- tetragonal BaMn2Sb2 [I4/mmm, No. 139], -2.4% uniaxial strain along [110]: DFT (PBEsol) (remark: not the ground state) D(E) averaged from about 0.2 eV below to about 0.2 eV above EF 0.896 states/eV per atom, spin polarization near the Fermi level -34.57 %, maximum site-projected spin moment 3.363 μ_B, strain-induced change in total energy 2.055 meV atom⁻¹, σ_uniaxial (tensile > 0) -1.184 GPa [experimental value: BaMn2Sb2 (I4/mmm): ordered moment = 3.83 μB (for Mn, at 6 K, by neutron diffraction, on a single crystal)]
- tetragonal CuH2InO2 [P-4m2, No. 115], at 8 GPa: BLYP volume per atom 11 Å3/atom
- orthorhombic Co2FePd [Pmm2, No. 25]: MACE-MPA-0 (machine-learned potential) volume per atom 13 Å3/atom
- AgAl [P-6m2], +0.8% biaxial strain in the (0001) plane: PET-MAD-S 1.6 (machine-learned potential) strain-induced change in total energy 0.801 meV atom⁻¹, mean biaxial stress (tension positive) 0.961 GPa
- orthorhombic ordered W0.25Mo0.75S2 [Imm2, No. 44], +1.5% uniaxial strain along [100]: PBE+D3(BJ) lattice constant a 3.197 Å, lattice constant b 24.12 Å, cell parameter along the c axis 5.437 Å, crystal density 5.769 g/cm^3, mean NN distance 2.397 Å, shortest S nearest-neighbour distance 2.395 Å
- Sr2FeO3Cl [P4/nmm], no spin: r2SCAN meta-GGA (remark: doubtful: it includes the strain energy of another functional's geometry) energy relative to the ferromagnetically initialized state 1676 meV per Fe atom
- trigonal Al3As2P [P3m1, No. 156]: PW91 CBM effective mass 0.33 m0
- Mo4O5 [I4/m]: DFT (PBE) (remark: doubtful: the cell's symmetry or starting geometry may have kept it from a lower structure) crystal density 7.695 g/cm^3, mean NN distance 2.110 Å, lattice constant a 6.963 Å, cell parameter along the c axis 4.128 Å, average Mo-site bond length (6 nearest neighbors) 2.159 Å
- BiGaSnTe4, two-dimensional crystal: DFT (PBE) (remark: doubtful) work function Φ 4.7 eV
- hexagonal BN, -1.2% biaxial strain in the (0001) plane: r2SCAN meta-GGA (remark: doubtful) mh* (harmonic average over directions) 0.958 m0
- Sn3Si [P3m1]: PET-OMat-S (machine-learned potential) volume per atom 32 Å3/atom
- rhombohedral ordered YAl0.5In0.5N2 [R3m, No. 160]: DFT (PBEsol) crystal density 6.296 g/cm^3, mean NN distance 2.282 Å, lattice constant a 3.289 Å, cell parameter along the c axis 31.72 Å, average Al-site bond length (6 nearest neighbors) 2.191 Å
- trigonal CoNiRuSi6 [P3m1, No. 156], +1% biaxial strain in the (0001) plane: DFT (PBEsol) relative change in the (0001) interplanar spacing -0.841 %
- hexagonal Ba2MgTe3 [P-6, No. 174]: PET-OMat-S (machine-learned potential) formation energy -1.2 eV per atom
- Cu2FeSe3 [P-6m2]: r2SCAN meta-GGA (remark: not the ground state) net magnetization 0.6 μB/atom
- cubic AgCu2Sb [F-43m, No. 216], at 6 GPa: r2SCAN meta-GGA lattice constant a 6.316 Å, crystal density 9.406 g/cm^3, mean NN distance 2.735 Å, shortest Ag nearest-neighbour distance 2.735 Å, maximum first-shell bond length around silver 2.735 Å, change in cell volume -5.161 %
- rhombohedral ordered Ge0.625Si0.375 [R3m, No. 160], +2.25% uniaxial strain along [0001]: LAK volume per atom 23 Å3/atom
- tetragonal Ga8Ni4Sc [I4/mmm, No. 139]: DFT (PBE) volume per atom 14 Å3/atom
- Sc2GaAlN4 [P3m1], -0.8% biaxial strain in the (0001) plane: DFT (PBEsol) lattice constant a 3.290 Å, cell parameter along the c axis 21.21 Å, crystal density 4.052 g/cm^3, mean NN distance 1.969 Å, shortest N nearest-neighbour distance 1.873 Å, maximum first-shell bond length around nitrogen 2.131 Å
- SnGeS2, sheet: HSE06@PBE calculated minimum direct energy gap 1.953 eV
- tetragonal ordered Cd0.5Hg0.5Se [P-4m2, No. 115]: r2SCANh calculated band-gap energy 0.7 eV
- orthorhombic Cl4Li2Mn [Cmmm, No. 65]: PET-OMat-S (machine-learned potential) lowest q = 0 optical phonon frequency ν_opt (minus sign if imaginary) 85.69 cm^-1
- orthorhombic ordered Sn0.5Ge0.25Si0.25O2 [Cmmm, No. 65]: rigid-ion Morse (force field) lowest q = 0 optical phonon frequency ν_opt (minus sign if imaginary) 54.22 cm^-1
- monoclinic Fe4O9Ti2 [Cc, No. 9]: PBE+U net magnetization 0.0 μB/atom